DFT results

When alpha-tin monoselenide (Pnma, No. 62) is calculated with r2SCAN+rVV10, the incompressibility is 31 GPa. In experiments on SnSe (Pnma), the bulk modulus is 39.8 GPa (GeS-type orthorhombic (Phase I), powder, 300 K, EOS fit to synchrotron XRD P-V data).
When YAlTe (P-3m1, No. 164) is calculated with r2SCAN, the incompressibility is 26 GPa.